Calculated properties

RbUO3 (space group Pm-3m), Cs substituting for Rb, 1 in 8; Hartree-Fock; net magnetic moment of the simulation cell (spin only) 8 μB; highest spin moment of any atom 0.908 μB
Sr3BiO6 (space group R-3), neutral Sr-on-Bi antisite (site 2 of 2), 40-atom cell; r2SCAN; density of states within about 0.4 eV of the Fermi energy 1.146 states/eV per atom
tetragonal germanium ditelluride (110) surface (space group I-42d), 16.4 Å slab; HSE06; computed E_gap 0.52 eV; vs measured: GeTe2 (phase not stated): optical gap = 0.81 eV (film, annealed at 160 °C, partly crystallised, Tauc plot)
orthorhombic calcium zirconate (001) surface (space group Pnma), 8.3 Å slab; MS1 (remark: doubtful: it includes the strain energy of another functional's geometry); surface energy 1.16 J m-2
tetragonal Sc2HfRu3 (space group P4/mmm); MACE-MPA-0 (machine-learned potential); E_f -0.66 eV per atom
rhombohedral gallium(II) sulfide (space group R-3m), Re incorporated on the Ga sublattice, 1 of 14 replaced; B3LYP; computed max. energy gap near E_F 1.991 eV; computed gap between the highest occupied and lowest unoccupied levels 1.991 eV; vs measured: GaS (3-layer polytype, R-3m): band gap = 2.55 eV (film, room-temperature photoluminescence)
monoclinic CsSnFBr2 (010) surface (space group P21/m), 13.1 Å slab; r2SCAN (remark: doubtful: the cells may differ in a second way, such as a distortion that only some of them made, so their differences needn't come from the stated change); ionisation energy 5.56 eV
monoclinic Sc4BiS2 (space group P21/m); r2SCAN+SOC; density of states within about 0.4 eV of the Fermi energy 0.547 states/eV per atom
monoclinic Y5Fe2 (100) surface (space group C2/c), 7.7 Å slab; PBEsol; density of states within about 0.2 eV of the Fermi energy 1.134 states/eV per atom
monoclinic Au4Ag2Li2Cd (space group C2/m); LDA; density of states within about 0.4 eV of the Fermi energy 0.266 states/eV per atom
MgPb3S4 (space group R-3m), (11-20) surface, 4.0 Å film; HISS; ionisation energy 5.85 eV
monoclinic hafnium triselenide (space group P21/m), Ni incorporated on the Se sublattice (site 1 of 3), 1 of 24 replaced; BEEF-vdW (remark: doubtful: it includes the strain energy of another functional's geometry); energy of substitution 0.83 eV
Sc2InN3 (space group Pmmm), neutral In vacancy, 24-atom cell, from the pure elements; PBEsol; formation energy 4.78 eV
trigonal Zr4SnSe5Te5 (space group P3m1), As incorporated on the Te sublattice (site 5 of 5), 1 of 15 replaced; HSE06+D3(BJ); density of states within about 0.4 eV of the Fermi energy 0.167 states/eV per atom
tetragonal YbMn2Ge2 (100) surface (space group I4/mmm), 3.9 Å slab; PBEsol; mean distance to the closest neighbouring atom 2.495 angstrom; film thickness measured between the outermost atomic centers 2.580 angstrom; closest atom–atom distance 2.381 angstrom
VMo11 (space group Immm), (001) surface, 6.6 Å film; HSE06 (remark: doubtful: it includes the strain energy of another functional's geometry); surface energy 3.34 J m-2
NbMo2Pt (space group Ama2), (110) surface, 10.2 Å film; r2SCAN; mean distance to the closest neighbouring atom 2.545 angstrom; film thickness measured between the outermost atomic centers 8.668 angstrom; closest atom–atom distance 2.433 angstrom
monoclinic strontium dialuminate (space group C2/c), Cu incorporated on the Al sublattice (site 2 of 2), 1 of 16 replaced; r2SCAN; net magnetic moment of the simulation cell (spin only) 2 μB; highest spin moment of any atom 0.986 μB
orthorhombic SrSn5 (010) surface (space group Immm), 10.4 Å slab; PBEsol (remark: doubtful); density of states within about 0.2 eV of the Fermi energy 0.523 states/eV per atom
FeGeOSe (space group Pca21); r2SCAN+rVV10 (remark: not the ground state); E_f -0.67 eV per atom
monoclinic ordered Cr2Mo0.5W0.5S2Se4 (space group Cm); rVV10 (remark: doubtful); magnetic moment 0.00 μB/atom
tetragonal ordered Mg0.75Zn0.25O (100) surface (space group P4/nmm), 6.0 Å slab; HISS; ionisation energy 5.96 eV
trigonal Pd2AuAgSn4 (space group P-3m1), neutral interstitial C atom, 32-atom simulation cell, with respect to the elemental phases; PET-OMat-S (machine-learned potential); formation energy 3.50 eV
tetragonal Ca2Pd3 (100) surface (space group P4/mbm), 7.0 Å slab; HSE06; density of states within about 0.2 eV of the Fermi energy 0.292 states/eV per atom